At the r²SCAN+U level, rhombohedral CrRuBr3Cl3 (R3, #146) shows an enthalpy of formation of -0.89 eV/atom.
According to HSEsol, Cs3Cu3Sb2 (C2/m) has a mean atomic volume of 35.9 Å3/atom.
According to r2SCAN meta-GGA, rhombohedral LiTaMoO6 (R3, #146) has an enthalpy of formation of -2.53 eV/atom.
As measured, Bi2O2Se (I4/mmm) has a formation enthalpy of -438 kJ/mol (give or take 0.035, at 298 K, from decomposition pressures). At the HSE06+D3 level, monoclinic Bi2O2Se (C2/m, #12) shows an enthalpy of formation of -0.88 eV/atom.
At the r²SCAN+rVV10 level, trigonal NaTl3(SeO3)2 (P-3m1, #164) shows an enthalpy of formation of -1.09 eV/atom.
According to DFT (PBE), orthorhombic TbAgZn (Pnma, #62) (remark: 4f moments left out) has a magnetic moment of 0.00 μ_B/atom.
At the DFT (PBE) level, ScOsB2 (Pnma) shows a magnetic moment of 0.00 μ_B/atom.
According to DFT (PBE), monoclinic CH3B3O3 (C2, #5) has a calculated Eg^dir of 5.24 eV.
According to r²SCAN+rVV10, tetragonal Rb2VCl4 (I4/mmm, #139) has a magnetic moment of 0.00 μ_B/atom.
According to r²SCAN+U, trigonal Li3Mn2Sc3O8 (P3m1, #156) has an enthalpy of formation of -2.93 eV/atom.
At the r²SCANh level, hexagonal TlAcSe2 (P63/mmc, #194) shows a calculated energy band gap of 2.78 eV.
At the r2SCAN meta-GGA level, orthorhombic HfWNi2Ir4 (Amm2, #38) shows a largest atom-resolved magnetic moment of 0.39 Bohr magnetons, a net magnetization of 0.14 T, an absolute value of the spin polarization at EF of 3 % and a ferromagnetic stabilization energy relative to the lowest competing magnetic order of 7 meV per magnetic atom.
According to r2SCAN meta-GGA, triclinic Ni2SnSb3As2 (P-1, #2) has an enthalpy of formation of -0.13 eV/atom.
At the r²SCAN+rVV10 level, tetragonal K2GdInSe4 (I-42m, #121) shows a calculated Eg^dir of 2.63 eV.
At the r²SCAN+rVV10 level, CsLiMn2As2 (P4/nmm) shows a density of 4.86 g/cm^3, a decomposition energy (negative if stable) of 22 meV atom⁻¹ and a cohesive energy Ec of 3.24 eV/atom.
According to HSE06 hybrid DFT, rhombohedral Cs2LaIO6 (R-3m, #166) has a calculated Eg^dir of 4.13 eV.
According to r²SCAN+rVV10, hexagonal CsCaBi (P63/mmc, #194) has a mean atomic volume of 46.5 Å3/atom.
At the DFT (PBE) level, cubic ordered CsI0.25Br0.75 (Pm-3m, #221) shows an enthalpy of formation of -1.74 eV/atom.
According to r2SCAN meta-GGA, rhombohedral Ra3Cd2O3S2 (R3m, #160) has a mean atomic volume of 25.1 Å3/atom.
At the r2SCAN meta-GGA level, hexagonal CaRh2Zn3 (P6/mmm, #191) shows an incompressibility of 110 GPa.
At the r²SCAN+rVV10 level, CsMnTiSe3 (Cmcm) shows a density of 4.94 g/cm^3, a decomposition energy (negative if stable) of 60 meV atom⁻¹, a cohesive energy Ec of 4.16 eV/atom and a N(EF) of 0.32 per eV per atom.
At the r²SCAN+U level, triclinic LaGdCoAlO6 (P-1, #2) (remark: the magnetic order is undecided) shows a largest atom-resolved magnetic moment of 6.87 Bohr magnetons, a net magnetization of 0.00 T and a ferromagnetic stabilization energy relative to the lowest competing magnetic order of 0.0 meV per magnetic atom.
At the r²SCAN+rVV10 level, orthorhombic BaSiO3 (Pnma, #62) shows a mean atomic volume of 15.7 Å3/atom.
When ZrRu (Pm-3m) is measured, the volume is 17.16 Å³/atom (diffraction). According to r2SCAN meta-GGA, CsCl-type ZrRu has a mean atomic volume of 17.3 Å3/atom.